Calculated properties

AlFe6Ga2 (space group No. 164) by r2SCAN → maximum local magnetic moment 2.79 μ_B, Js 1.56 T, unsigned degree of spin polarisation at EF 63 %, energy by which FM order is favored over the best competing order 35 meV per magnetic atom
Fe7Ga3 (space group R-3m) by r2SCAN → maximum local magnetic moment 2.72 μ_B, Js 1.68 T, unsigned degree of spin polarisation at EF 64 %, energy by which FM order is favored over the best competing order 33 meV per magnetic atom
CoSbTe (space group No. 10) by r²SCAN+rVV10 → maximum local magnetic moment 0.53 μ_B, Js 0.04 T, unsigned degree of spin polarisation at EF 48 %, energy by which FM order is favored over the best competing order 9 meV per magnetic atom
Fe2Ir (space group Cmcm) by r2SCAN → maximum local magnetic moment 3.21 μ_B, Js 2.09 T, unsigned degree of spin polarisation at EF 31 %, energy by which FM order is favored over the best competing order 76 meV per magnetic atom
LiLa2RuO6 (space group P21/c) by r2SCAN → maximum local magnetic moment 1.55 μ_B, Js 0.00 T, energy by which FM order is favored over the best competing order -18 meV per magnetic atom [observed: ordered moment = 2.2 μB (for Ru, give or take 0.2, by neutron diffraction)]
V3Sb4 (space group C2/m) by r2SCAN → maximum local magnetic moment 1.93 μ_B, Js 0.00 T, unsigned degree of spin polarisation at EF 0.00 %, energy by which FM order is favored over the best competing order -26 meV per magnetic atom
Fe6Ga6Sc (space group No. 71) by r2SCAN → maximum local magnetic moment 2.43 μ_B, Js 0.84 T, unsigned degree of spin polarisation at EF 53 %, energy by which FM order is favored over the best competing order 7 meV per magnetic atom
La5Mo2O12 (space group No. 5) by r²SCAN+U → maximum local magnetic moment 1.04 μ_B, Js 0.00 T
Al4CoFe3 (space group No. 123) by r2SCAN → maximum local magnetic moment 2.19 μ_B, Js 0.00 T, unsigned degree of spin polarisation at EF 0.00 %, energy by which FM order is favored over the best competing order -47 meV per magnetic atom
Ba3GaIr2 (space group No. 123) by r2SCAN (remark: the magnetic order is undecided) → maximum local magnetic moment 0.02 μ_B, Js 0.02 T, unsigned degree of spin polarisation at EF 14 %
Al2Fe3 (space group No. 43) by r2SCAN → maximum local magnetic moment 2.60 μ_B, Js 1.34 T, unsigned degree of spin polarisation at EF 58 %, energy by which FM order is favored over the best competing order 70 meV per magnetic atom
SmFe4Co (space group P-6m2) by r2SCAN (remark: 4f moments left out) → maximum local magnetic moment 2.81 μ_B, Js 1.48 T, unsigned degree of spin polarisation at EF 52 %, energy by which FM order is favored over the best competing order 109 meV per magnetic atom
MoO32V8Y7 (space group No. 5) by r²SCANh (remark: the magnetic order is undecided) → maximum local magnetic moment 1.10 μ_B, Js 0.02 T
Sc5Te2 (space group Cmcm) by r²SCAN+rVV10 (remark: the magnetic order is undecided) → maximum local magnetic moment 0.46 μ_B, Js 0.08 T, unsigned degree of spin polarisation at EF 6 %, energy by which FM order is favored over the best competing order 0.0 meV per magnetic atom
CoLiMnO4 (space group No. 74) by r2SCAN → maximum local magnetic moment 2.54 μ_B, Js 0.00 T, energy by which FM order is favored over the best competing order -3 meV per magnetic atom
Mo2TaTi2 (space group No. 139) by r2SCAN (remark: the magnetic order is undecided) → maximum local magnetic moment 0.32 μ_B, Js 0.11 T, unsigned degree of spin polarisation at EF 12 %, energy by which FM order is favored over the best competing order 1 meV per magnetic atom